Computed values

monoclinic Ir2NbHfO8 [C2/m] / DFT-PBEsol / lowest Γ-point phonon frequency excluding acoustic modes (imaginary reported as negative) -25.77 cm^-1
monoclinic SnSi11 [C2] / PET-OMat-S (machine-learned potential) / lowest Γ-point phonon frequency excluding acoustic modes (imaginary reported as negative) 100.7 cm^-1
SnGeO4 [Cmmm], +1% biaxial strain in the (001) plane / DFT-PBE / lowest Γ-point phonon frequency excluding acoustic modes (imaginary reported as negative) 124.5 cm^-1
trigonal MoSiC2 [P3m1], ε_biax = +2.4% in the (0001) plane / PET-OMat-S (machine-learned potential) / lowest Γ-point phonon frequency excluding acoustic modes (imaginary reported as negative) 136.5 cm^-1
Mo4S3Se4Te [Pm] / PET-OMAD-S+D3(BJ) (machine-learned potential) / lowest Γ-point phonon frequency excluding acoustic modes (imaginary reported as negative) 32.78 cm^-1
trigonal PbSb2O6 [P-31m] / DFT-PBEsol / lowest Γ-point phonon frequency excluding acoustic modes (imaginary reported as negative) 75.97 cm^-1 / orientationally averaged electronic relative permittivity ε_r,∞ 4.514 / mean long-wavelength refractive index 2.125 [experiment: refractive index = 1.92 (at 589 nm, along c, immersion in Cargille liquids)]
hexagonal AcCl3 [P63/m] / r2SCAN+D4 / lowest Γ-point phonon frequency excluding acoustic modes (imaginary reported as negative) 65.96 cm^-1 / orientationally averaged electronic relative permittivity ε_r,∞ 3.263 / mean long-wavelength refractive index 1.806 / birefringence n_∥ − n_⊥ relative to the optic axis 0.062
CuPt-ordered GaInAs2 / DFT-PBE / lowest Γ-point phonon frequency excluding acoustic modes (imaginary reported as negative) 49.45 cm^-1
orthorhombic SnSi3 [Fmm2], under uniaxial strain of +2% in the [001] direction / DFT (LDA) / lowest Γ-point phonon frequency excluding acoustic modes (imaginary reported as negative) 99.31 cm^-1
tetragonal NbLaSr2O6 [P4/mmm] / DFT-PBE / lowest Γ-point phonon frequency excluding acoustic modes (imaginary reported as negative) -283.2 cm^-1
K2TlIn [F-43m] / DFT-PBE / lowest Γ-point phonon frequency excluding acoustic modes (imaginary reported as negative) 61.14 cm^-1
SrNb3O6 [R3m] / MACE-MPA-0 (machine-learned potential) / lowest Γ-point phonon frequency excluding acoustic modes (imaginary reported as negative) 41.47 cm^-1
PNbAs2I2 [Imm2] / PET-OMAD-S (machine-learned potential) / lowest Γ-point phonon frequency excluding acoustic modes (imaginary reported as negative) 27.88 cm^-1
rhombohedral Ga2CS [R-3m] / PET-MAD-S 1.6 (machine-learned potential) / lowest Γ-point phonon frequency excluding acoustic modes (imaginary reported as negative) 63.92 cm^-1
YAlP2 [P3m1] / PET-OMat-S (machine-learned potential) / lowest Γ-point phonon frequency excluding acoustic modes (imaginary reported as negative) 46.63 cm^-1
rhombohedral Cd6PAs3 [R-3m] / PET-OMAD-S (machine-learned potential) / lowest Γ-point phonon frequency excluding acoustic modes (imaginary reported as negative) -56.53 cm^-1
hexagonal La2O3 [P-3m1], +3% biaxial strain in the (0001) plane / DFT-r2SCAN / lowest Γ-point phonon frequency excluding acoustic modes (imaginary reported as negative) 101.7 cm^-1 / orientationally averaged electronic relative permittivity ε_r,∞ 4.494 / mean long-wavelength refractive index 2.120 / birefringence n_∥ − n_⊥ relative to the optic axis 0.001 [experiment: unstrained La2O3 (P-3m1): electronic permittivity = 4 (refractive index squared), refractive index = 1.89 (at 2000 nm)]
Cd4STe3 [Pmm2] / Stillinger-Weber (force field) / lowest Γ-point phonon frequency excluding acoustic modes (imaginary reported as negative) 58.51 cm^-1
orthorhombic Mg6SeTe5 [Cmmm], ε_biax = +0.8% in the (001) plane / DFT-PBEsol / lowest Γ-point phonon frequency excluding acoustic modes (imaginary reported as negative) -45.64 cm^-1
Pb2NbSnO6 [Pmm2] / SevenNet-0 (machine-learned potential) / lowest Γ-point phonon frequency excluding acoustic modes (imaginary reported as negative) -93.72 cm^-1
monoclinic NbTa3N4O4 [Cm] / PET-OMat-S (machine-learned potential) / lowest Γ-point phonon frequency excluding acoustic modes (imaginary reported as negative) 73.59 cm^-1
rhombohedral AlLuGa2O6 [R3] / MACE-MPA-0 (machine-learned potential) / lowest Γ-point phonon frequency excluding acoustic modes (imaginary reported as negative) 139.1 cm^-1
InGa3N4 [P-4m2], +2.4% biaxial strain in the (001) plane / DFT-PBEsol / lowest Γ-point phonon frequency excluding acoustic modes (imaginary reported as negative) 111.3 cm^-1
trigonal ZnCrSe2 [P3m1] / PET-OMat-S (machine-learned potential) / lowest Γ-point phonon frequency excluding acoustic modes (imaginary reported as negative) 44.61 cm^-1
C, two-dimensional structure / PET-OMAD-S (machine-learned potential) / lowest Γ-point phonon frequency excluding acoustic modes (imaginary reported as negative) 874.6 cm^-1
rhombohedral ZnMgSe2 [R-3m], under uniaxial strain of -1% in the [0001] direction / DFT-PBE / lowest Γ-point phonon frequency excluding acoustic modes (imaginary reported as negative) 40.01 cm^-1
trigonal Pb2SiGe3 [P3m1] / PET-OMat-S (machine-learned potential) / lowest Γ-point phonon frequency excluding acoustic modes (imaginary reported as negative) 22.26 cm^-1
rhombohedral InAlGaScO6 [R3], under uniaxial strain of -0.75% in the [0001] direction / SevenNet-0+D3(BJ) (machine-learned potential) / lowest Γ-point phonon frequency excluding acoustic modes (imaginary reported as negative) 147.4 cm^-1
monoclinic In2Mg3GeO8 [Cm] / SevenNet-0 (machine-learned potential) / lowest Γ-point phonon frequency excluding acoustic modes (imaginary reported as negative) 86.19 cm^-1
tetragonal Sn2SSe [P4/mmm], under uniaxial strain of -1.6% in the [100] direction / WC / lowest Γ-point phonon frequency excluding acoustic modes (imaginary reported as negative) -52.87 cm^-1
tetragonal Ni4CoFe3Mn2 [P4mm] / MACE-MPA-0 (machine-learned potential) / lowest Γ-point phonon frequency excluding acoustic modes (imaginary reported as negative) 66.85 cm^-1
cubic perovskite MgCsF3, ε_biax = +0.8% in the (001) plane / DFT-PBEsol / lowest Γ-point phonon frequency excluding acoustic modes (imaginary reported as negative) 148.5 cm^-1 / orientationally averaged electronic relative permittivity ε_r,∞ 2.484 / mean long-wavelength refractive index 1.576 / birefringence n_∥ − n_⊥ relative to the optic axis 0.000